DFT results

- GeHfMo (Pnma): DFT-r2SCAN orientationally averaged coefficient of linear thermal expansion αL at 300 K from fully quasiharmonic r²SCAN calculations 7.3 ppm/K, r²SCAN fraction of the positive part of CTE(300 K) compensated by modes with γi < 0 0.00 %
- mullite-type Al4Bi2O9: DFT-r2SCAN orientationally averaged coefficient of linear thermal expansion αL at 300 K from fully quasiharmonic r²SCAN calculations 4.6 ppm/K, r²SCAN fraction of the positive part of CTE(300 K) compensated by modes with γi < 0 6 %
- orthorhombic Cu2GeSe3: DFT-r2SCAN orientationally averaged coefficient of linear thermal expansion αL at 300 K from fully quasiharmonic r²SCAN calculations 12.0 ppm/K, r²SCAN fraction of the positive part of CTE(300 K) compensated by modes with γi < 0 7 % [measured: linear thermal expansion coefficient 8.4 10⁻⁶/K (300 K)]
- Nd2O7Zr2 (Fd-3m): DFT-r2SCAN orientationally averaged coefficient of linear thermal expansion αL at 300 K from fully quasiharmonic r²SCAN calculations 12.5 ppm/K, r²SCAN fraction of the positive part of CTE(300 K) compensated by modes with γi < 0 0.00 % [measured: linear thermal expansion coefficient 10.1 10⁻⁶/K (mean value)]
- Bi2In4S9 (P2_1/m): r²SCAN+rVV10 orientationally averaged coefficient of linear thermal expansion αL at 300 K from fully quasiharmonic r²SCAN calculations 10.5 ppm/K, r²SCAN fraction of the positive part of CTE(300 K) compensated by modes with γi < 0 8 %
- ordered inverse spinel O4TiZn2: DFT-r2SCAN orientationally averaged coefficient of linear thermal expansion αL at 300 K from fully quasiharmonic r²SCAN calculations 8.9 ppm/K, r²SCAN fraction of the positive part of CTE(300 K) compensated by modes with γi < 0 0.00 % [measured: O4TiZn2 (alloy, Fd-3m): linear thermal expansion coefficient 11.7 10⁻⁶/K (293 to 1298 K, high-temperature powder XRD)]
- Hf3MgN (Cmcm): DFT-r2SCAN orientationally averaged coefficient of linear thermal expansion αL at 300 K from fully quasiharmonic r²SCAN calculations 8.3 ppm/K, r²SCAN fraction of the positive part of CTE(300 K) compensated by modes with γi < 0 0.00 %
- scheelite O4SrW (I4_1/a): DFT-r2SCAN orientationally averaged coefficient of linear thermal expansion αL at 300 K from fully quasiharmonic r²SCAN calculations 12.8 ppm/K, r²SCAN fraction of the positive part of CTE(300 K) compensated by modes with γi < 0 1 % [measured: linear thermal expansion coefficient 8.61 10⁻⁶/K (in the basal plane, 303.15 to 773.15 K, dilatometry along a)]
- ZnBe2Te3 (Cc): DFT-r2SCAN orientationally averaged coefficient of linear thermal expansion αL at 300 K from fully quasiharmonic r²SCAN calculations 9.1 ppm/K, r²SCAN fraction of the positive part of CTE(300 K) compensated by modes with γi < 0 2 %
- MgZnO2 (P3m1): DFT-r2SCAN orientationally averaged coefficient of linear thermal expansion αL at 300 K from fully quasiharmonic r²SCAN calculations 4.5 ppm/K, r²SCAN fraction of the positive part of CTE(300 K) compensated by modes with γi < 0 22 %
- Ti2PtN (Cmcm): DFT-r2SCAN orientationally averaged coefficient of linear thermal expansion αL at 300 K from fully quasiharmonic r²SCAN calculations 7.8 ppm/K, r²SCAN fraction of the positive part of CTE(300 K) compensated by modes with γi < 0 0.00 %
- Ba4Nb25O40 (P2/m): DFT-r2SCAN orientationally averaged coefficient of linear thermal expansion αL at 300 K from fully quasiharmonic r²SCAN calculations 7.1 ppm/K, r²SCAN fraction of the positive part of CTE(300 K) compensated by modes with γi < 0 0.00 %
- rock-salt TiN (Fm-3m): DFT-r2SCAN orientationally averaged coefficient of linear thermal expansion αL at 300 K from fully quasiharmonic r²SCAN calculations 7.2 ppm/K, r²SCAN fraction of the positive part of CTE(300 K) compensated by modes with γi < 0 0.00 % [measured: linear thermal expansion coefficient 9.35 10⁻⁶/K (cubic)]
- C3TiZr2 (P-3m1): DFT-r2SCAN orientationally averaged coefficient of linear thermal expansion αL at 300 K from fully quasiharmonic r²SCAN calculations 6.5 ppm/K, r²SCAN fraction of the positive part of CTE(300 K) compensated by modes with γi < 0 0.00 %
- L12 CuNi3: DFT-r2SCAN orientationally averaged coefficient of linear thermal expansion αL at 300 K from fully quasiharmonic r²SCAN calculations 12.9 ppm/K, r²SCAN fraction of the positive part of CTE(300 K) compensated by modes with γi < 0 0.00 %
- C2NbSc (R-3m): DFT-r2SCAN orientationally averaged coefficient of linear thermal expansion αL at 300 K from fully quasiharmonic r²SCAN calculations 7.3 ppm/K, r²SCAN fraction of the positive part of CTE(300 K) compensated by modes with γi < 0 0.00 %